Computed values

rock-salt CrN (Fm-3m, No. 225) / GGA-PBE (remark: not the ground state; without LO-TO splitting) / highest phonon wavenumber at q = 0 (without LO–TO splitting): 223 cm^-1; vs experimental value: CrN (Fm-3m): highest zone-centre phonon 403 cm⁻¹ (film, 300 K, far-infrared ellipsometry)
hollandite-type KRu4O8 / PET-OMat-S (machine-learned potential) / average volume per atom: 12 Å³ per atom; vs experimental value: volume 11.75 Å³/atom (diffraction)
infinite-layer CaCoO2 (P4/mmm, No. 123), uniaxially strained by +1.6% along [100], zero transverse strain / SevenNet-l3i5 (machine-learned potential) / strain energy per atom: 1.415 meV atom⁻¹ / uniaxial stress (tension positive): 2.294 GPa
In3Sn (Cmmm), -0.75% biaxial strain in the (010) plane / DFT-LDA / N(E) within ~0.2 eV of E_F: 0.420 states/eV per atom / average Fermi velocity: 10.43 10⁵ m/s / ⟨σ_∥⟩ (tension positive): -0.699 GPa
AlVO4 (I-4m2), +1% biaxial strain in the (100) plane, other dimensions held / GGA-PBE (remark: doubtful) / average electron effective mass: 0.45 m₀
Ag5Cl3I2 (Immm), +2% biaxial strain in the (001) plane / GFN1-xTB (tight binding) (remark: doubtful) / m_h* (harmonic average over directions): 0.637 m₀
S3 Se1 Sn1 Ta1, two-dimensional structure, ε_biax = +2% in plane / GGA-PBEsol / N(E) within ~0.2 eV of E_F: 0.369 states/eV per atom / strain energy per atom: 6.394 meV atom⁻¹ / average in-plane stress σ_2D (+ tensile, − compressive): 1.334 N/m
TaTiAl2 (I4/mmm) / PET-OMAD-S (machine-learned potential) (remark: without LO-TO splitting) / highest phonon wavenumber at q = 0 (without LO–TO splitting): 317 cm^-1
Al1 Co1 Cu1 (I4mm, No. 107), at the lattice parameters of CoAgAl / GGA-PBE / average Fermi velocity: 3.310 10⁵ m/s
Co3Ag (Pmmm), -3% biaxial strain in the (001) plane / GGA-PBEsol / a: 2.520 Å / unit cell dimension b: 3.358 Å / unit-cell parameter c: 5.606 Å / mass per unit volume: 9.966 g/cm3 / mean nearest-neighbour distance: 2.402 Å / minimum distance from Ag to its nearest neighbors: 2.520 Å
fcc Ni / rSCAN / average volume per atom: 10 Å³ per atom; vs experimental value: volume 10.94 Å³/atom (diffraction)
Al1 N5 Sc3 Y1 (R3m, No. 160) / DFT-LDA / average volume per atom: 11 Å³ per atom
Fe4CoNi5 (P4/mmm) / PET-OMat-S (machine-learned potential) / B_0: 174 GPa
Ag1 Ba1 In2 Ir1 (I4mm, No. 107), ε_[110] = -0.5%, uniaxial / GGA-PBEsol / average volume per atom: 24 Å³ per atom
Cl2 N2 Ti1 Zr1 (Pmm2, No. 25) / r²SCAN (remark: doubtful) / average electron effective mass: 0.55 m₀
O4 Ru1 W1 (Cmmm, No. 65), (010)-plane biaxial strain: -2% / GGA-PBEsol / a: 6.622 Å / unit cell dimension b: 6.885 Å / unit-cell parameter c: 2.723 Å / mass per unit volume: 9.333 g/cm3 / mean nearest-neighbour distance: 1.935 Å / minimum distance from Ru to its nearest neighbors: 1.969 Å